Computed values

In experiments on C7H8AgN3O4 (P-1), the volume is 9.93 Å³/atom (173 K, diffraction). When C₇H₈AgN₃O₄ (P-1) is calculated with r2SCAN+rVV10, the cell volume per atom is 9 Å3/atom. When NaGeNbO5 (P21/c) is calculated with DFT (r2SCAN), the hole effective mass mh* at 7° to the [101] axis is 3.4 m_0, the effective hole mass parallel to b is 4.2 m_0 and the hole effective mass along [10−1] is 6.0 m_0. We ran r2SCAN+rVV10 on K3TaSe4 (Pnma) and found that its mean Bader basin volume V_Bader of K is 22.6 Å3, its mean Bader basin volume V_Bader of Ta is 16.2 Å3 and its mean Bader basin volume V_Bader of Se is 42.8 Å3. We ran DFT (r2SCAN) on Hf₆InSn (P4/mmm) and found that its bare plasma frequency ωpl is 3.37 eV, its RMS Fermi velocity is 3.74 ×10⁵ m/s, its ρ·λ is 17.1 ×10⁻¹⁶ Ω m², its min. plasma freq. is 3.24 eV, its maximum plasma energy ħω_p is 3.43 eV and its resistivity–mean free path product along the best axis is 16.4 ×10⁻¹⁶ Ω m². We ran r2SCAN+rVV10 on C₁₄H₆K₂O₁₈Tb₂ (P-1) and found that its single-crystal elastic constant C11 is 89.3 GPa, its single-crystal elastic constant C12 is 26.3 GPa, its single-crystal elastic constant C13 is 17.8 GPa, its single-crystal elastic constant C22 is 57.3 GPa, its single-crystal elastic constant C23 is 18.9 GPa and its single-crystal elastic constant C33 is 76.2 GPa. When C₆H₁₂N₂O₇Te (P-1) is calculated with r2SCAN+rVV10, the nearest-neighbour O–Te distance is 1.91 angstrom. We ran DFT (r2SCAN) on AlPdZn₂ (P6₃/mmc) and found that its palladium electric field gradient (Vzz) is -4.33 ×10²¹ V/m², its Pd-site field-gradient asymmetry parameter is 0.00, its Pd quadrupolar coupling constant CQ (absolute value) is 69.1 MHz, its Pd NQR frequency ν_NQR (highest line) is 20.7 MHz, its zinc electric field gradient (Vzz) is -2.77 ×10²¹ V/m² and its Zn-site field-gradient asymmetry parameter is 0.00. When AuCKO₃ (Ibca) is calculated with DFT (r2SCAN), the bandgap (r2SCAN, SOC not included) is 2.25 eV. When ScTi2Ru (Immm) is calculated with DFT (r2SCAN), the ε2^inter(3 eV) is 16 and the ε2^inter(5 eV) is 11. We ran DFT (r2SCAN) on C₄RuSr₃ (C2/m) and found that its mean Bader basin volume V_Bader of Sr is 18.8 Å3, its mean Bader basin volume V_Bader of Ru is 25.4 Å3 and its mean Bader basin volume V_Bader of C is 16.9 Å3. We ran DFT (r2SCAN) on Ba₂H₆Os (Fm-3m) and found that its single-crystal elastic constant C11 is 85.0 GPa, its single-crystal elastic constant C12 is 26.6 GPa and its single-crystal elastic constant C44 is 17.6 GPa. When K3NdDy2O6 (C2/m) is calculated with DFT (r2SCAN), the effective electron mass at 4° to the [101] direction is 0.67 m_0, the electron effective mass along [010] is 0.71 m_0 and the effective electron mass at 9° to the [10−1] direction is 0.75 m_0. We ran GW (G0W0 from r2SCAN) on Ba3BiN (P63/mmc) and found that its computed smallest direct band-gap energy Eg,dir is 1.42 eV, its QP weight at the VBM is 0.74, its QP renormalization factor Z_CBM is 0.77, its computed band gap including spin-orbit coupling is 1.09 eV and its computed lowest direct bandgap including spin-orbit interaction is 1.09 eV. We ran DFT (r2SCAN) on Gd₂O₁₄STe₄ (P-1) and found that its n-type DOS effective mass is 3.5 m_0, its conduction-band effective DOS at 300 K is 1.6e+20 cm^-3, its energy separation to the next conduction band of the same spin is 0.11 eV, its separation between Ec↑ and Ec↓ is 0.02 eV, its hole effective mass is 6.1 m_0 and its hole DOS mass mdh is 7.7 m_0. When TaF5 (Pnma) is calculated with r2SCAN+rVV10, the effective mass of electrons is 5.00 m_0. When Cl₆FeGa (Cm) is calculated with r2SCAN+U+rVV10, the ΔE to next VB (same spin) is 0.00 eV.